Formula; Space group; Case; Theory; Remark; Result; expt.
cubic Cu7Zn; Fm-3m; -; DFT-PBEsol; -; bulk modulus B 158 GPa; -
Hf2Ti2IrCu; P4/mmm; -3.6% biaxial strain in the (001) plane, other dimensions held; DFT-r2SCAN; -; computed band gap 0.00 eV; -
BaLaTi2C5; P4/mmm; -; DFT-PBEsol; -; enthalpy of formation 0.44 eV atom⁻¹; -
monoclinic BaTi2O5 (BT2); C2/m; -; DFT-r2SCAN; -; computed lowest direct bandgap 2.828 eV; -
urea phase IV (CH4N2O); -; P = 1 GPa; rVV10; -; "maximum first-shell bond length around oxygen 1.271 Å; relative volume variation -7.454 %"; -
YAg2Pb2; I4/mmm; -; DFT (LDA); -; DOS near EF (about ±0.2 eV) 0.374 states/eV per atom; -
orthorhombic In3Rh4Sc; Pmmm; -; PET-OMat-S (machine-learned potential); -; V/N 16.9 Å^3/atom; -
hexagonal NbSe2 (niobium(IV) selenide); P63mc; under uniaxial strain of -1% in the [11-20] direction; GFN1-xTB (tight binding); doubtful: it relaxed to a cell whose proportions differ from the given one's by over 8%; V/N 17.6 Å^3/atom; unstrained NbSe2 (P-6m2): volume = 22.24 Å³/atom (diffraction)
coesite (silicon(IV) oxide); -; under uniaxial strain of -2.4% in the [001] direction; DFT-r2SCAN; doubtful: a label or description may not fit the structure that was computed; computed lowest direct bandgap 6.786 eV; unstrained SiO2 (P42/mnm): optical gap = 8.75 eV (single crystal, 290 K, optical absorption threshold)
CoWS2Se2; P-3m1; -; rev-vdW-DF2; -; DOS near EF (about ±0.2 eV) 0.722 states/eV per atom; -
tetragonal Sr4TeSe3; I4/mmm; -; MS0; doubtful: it includes the strain energy of another functional's geometry; enthalpy of formation -2.12 eV atom⁻¹; -
Ga3Tl3Se4Te2; -; free-standing 2D crystal; DFT-r2SCAN; doubtful; valence band maximum below the vacuum level 5.30 eV; -
orthorhombic C2N2S2Se; Pnma; +1.2% (001) biaxial strain; r2SCAN+D3(BJ); -; CBM effective mass 0.79 m0; -
orthorhombic Pd2Co; Immm; +2.25% (001) biaxial strain; DFT-PBEsol; -; "DOS near EF (about ±0.2 eV) 0.978 states/eV per atom; Fermi-surface average of vF 3.228 10⁵ m/s; spin polarisation in the vicinity of the Fermi level -71.78 %; maximum spin magnetic moment on a single atom 2.040 Bohr magnetons; magnetocrystalline anisotropy per atom (positive favours an easy axis over an easy plane) 0.068 meV/atom; magnetocrystalline anisotropy energy density (positive for an easy axis) 0.796 MJ/m³"; -
monoclinic Au3Ir4Fe2; C2/m; -; DFT-PBEsol; -; average nearest-neighbor distance at the 12-coordinate Au site 2.748 Å; -
Al2W5; R-3m; -; r2SCAN+D3(BJ)-ATM+SOC; -; V/N 15.4 Å^3/atom; -
SiP; P-3m1; -; r2SCAN+D3(BJ); -; V/N 20.4 Å^3/atom; SiP (Cmc21): volume = 20.64 Å³/atom (293 K, diffraction)
monoclinic CoGe2 (cobalt digermanide); C2/m; -; DFT-PBEsol; -; V/N 14.1 Å^3/atom; -
wurtzite-kesterite ZnAg2SiS4; -; -; DFT-HSE06; -; "a-axis length 6.438 Å; unit-cell edge length b 6.599 Å; c lattice constant 10.20 Å; density ρ 4.302 g/cc; nearest-neighbor distance averaged over all atoms 2.261 Å; lattice parameter β (conventional cell) 128.8 °"; density = 4.366 g/cm³ (monoclinic, calculated from X-ray cell)
willemite-II Si3N4; I-43d; +1.5% biaxial strain in the (001) plane, other dimensions held; PBE0@PBE; -; computed lowest direct bandgap 6.304 eV; unstrained Si3N4 (c (cubic), Fd-3m): band gap = 4.8 eV
Ta4NbMo5; P4/mmm; +1.5% shear strain between [100] and [001]; DFT-r2SCAN; -; "DOS near EF (about ±0.2 eV) 0.647 states/eV per atom; total energy per atom referenced to zero strain 0.407 meV/atom; shear stress component 0.721 GPa"; -
Mn5Ir4; I4/mmm; at 3 GPa; v2-sregTM; "not the ground state; doubtful"; net magnetization 0.87 μB/atom; -
Pt5AgP; P4/mmm; -; DFT-r2SCAN; -; "DOS near EF (about ±0.2 eV) 0.726 states/eV per atom; G_VRH 56.98 GPa; Young's modulus E in the Hill approximation 157.5 GPa; elastic constant C11 283.6 GPa; elastic constant C12 227.2 GPa; elastic constant C13 172.1 GPa"; -
triclinic Ti2VTaSe8; P-1; constrained to the TaVSn2Se8 lattice; optB88-vdW; -; net magnetization 0.17 μB/atom; -
orthorhombic Sn2PdCa; Cmcm; -; DFT-r2SCAN; -; enthalpy of formation -0.65 eV atom⁻¹; -
rhombohedral TiSiC2; R3m; 25% unlike-species pairs, R3m ordering; DFT-PBEsol; -; V/N 11.6 Å^3/atom; -
cubic NiO (nickelous oxide); Fm-3m; (001) biaxial strain, ε∥ = +1.6%, ε⊥ = 0; DFT (LDA); "not the ground state; doubtful"; "total energy per atom referenced to zero strain 7.550 meV/atom; direction-averaged in-plane stress σip (positive for tension) 8.414 GPa"; -
YNiGe; P63/mmc; -; PET-OMat-S (machine-learned potential); -; bulk modulus B 96 GPa; -
Cl; Cmce; at 3 GPa; r2SCAN+D3(BJ); -; lowest zone-centre optic mode frequency (negative when imaginary) 65.34 cm^-1; -
tetragonal CaIn2O4 (calcium indium oxide); I4/mmm; -; DFT-r2SCAN; -; "a-axis length 3.175 Å; c lattice constant 18.17 Å; density ρ 6.049 g/cc; nearest-neighbor distance averaged over all atoms 2.132 Å"; -
tetragonal VNbO5; P4/nmm; +2% strain along the [001] axis, no transverse cell relaxation; GW (G0W0@r2SCAN); -; computed band gap 3.26 eV; -
rhombohedral NbBiSn2O6; R3; -; r2SCAN+rVV10; -; computed band gap 2.02 eV; -